Formula & Space group & Method & Average volume per atom [Å^3/atom] & experimental value \\
\hline
monoclinic Ga2S3 & Cc & PBEsol & 21.2 & volume 21.34 Å³/atom (294 K, diffraction) \\